| crystal | symmetry | case | functional | remark | result | measured |
|---|---|---|---|---|---|---|
| Pd8AgZn2 | C2/m, no. 12 | - | r2SCAN+SOC | doubtful: it includes the strain energy of another functional's geometry | ΔHf -0.27 eV per atom | - |
| AuInSn | P4_2/mmc, no. 131 | substitutional Ge on the Sn site, with 25% germanium | DFT-r2SCAN | doubtful: the k-mesh, or the interpolation on it, may be too coarse | a-axis length 4.658 Å; unit-cell parameter c 6.593 Å | - |
| CdSnZn2O4 | Pm | - | B1WC | doubtful: a label or description may not fit the structure that was computed | computed largest energy gap near the Fermi level 1.413 eV; computed HOMO-LUMO energy gap ΔEHL 1.413 eV | - |
| H2MnPO5 | C2/c, no. 15 | substitutional S on the O site (next to 1 P), substitution level 1/20 | DFT-HSE06 | not the ground state | computed largest energy gap near the Fermi level 2.435 eV; computed HOMO-LUMO energy gap ΔEHL 2.435 eV; net μ_spin per cell 16 μB; largest atomic spin magnetic moment 3.581 μB | - |
| CuP2BiSe6 | R-3, no. 148 | - | HSE06+D3 | - | computed band gap Eg 2.08 eV | CuP2BiSe6 (P-31c): band gap 1.2 eV (powder, 295 K, diffuse reflectance) |
| Ta2RuPt | C2/m, no. 12 | - | PET-OMat-S (machine-learned potential) | without LO-TO splitting | ω_max(Γ) 198 cm^-1 | - |
| 1T-PdSe2 | P-3m1 | sheet, 1 layer | DFT (LDA) | doubtful: it includes the strain energy of another functional's geometry | ΔHf -0.15 eV per atom | - |
| Sn3Si5C2Ge6 | P1, no. 1 | - | DFT-r2SCAN | - | a-axis length 3.872 Å; b lattice parameter 6.753 Å; unit-cell parameter c 12.75 Å | - |
| LaAuZn2In | I-4m2, no. 119 | - | AM05 | doubtful: it includes the strain energy of another functional's geometry | ΔHf -0.39 eV per atom | - |
| CaOCl | C2/m, no. 12 | - | v2-sregTM | doubtful | effective mass of electrons 1.28 m₀ | - |
| M'-LuTaO4 | P2/c, no. 13 | substitutional Hf on the Lu site, substitution level 1/4 | r2SCAN+rVV10 | doubtful: it includes the strain energy of another functional's geometry | ΔE_sub 2.12 eV | - |
| SrCaInN | Cmcm, no. 63 | (001) surface, thickness t = 7.4 Å | DFT (LDA) | doubtful: it includes the strain energy of another functional's geometry | specific surface energy 0.85 J/m2 | - |
| Fe14GaGe | Cmmm | neutral Fe vacancy (site 2 of 6), 32-atom cell | DFT-r2SCAN | - | density of states within about 0.4 eV of the Fermi energy 0.602 states/eV per atom; electron spin polarization in an energy window around EF -43.15 %; net μ_spin per cell 71.33 μB; largest atomic spin magnetic moment 2.967 μB | - |
| Ti3TaAl4 | C2/m | - | optB88-vdW | - | density of states within about 0.4 eV of the Fermi energy 0.748 states/eV per atom | - |
| MgSc2Al9 | P4/mmm, no. 123 | neutral Sc monovacancy, 48-atom host supercell, chemical potentials taken from the elemental phases | DFT-PBEsol | - | defect formation energy 2.31 eV | - |
| HfTaSb2 | P2_1, no. 4 | - | DFT-r2SCAN | - | average distance d_avg from Hf to the 13 nearest atoms 3.155 Å; average distance d_avg from Ta to the 13 nearest atoms 3.147 Å | - |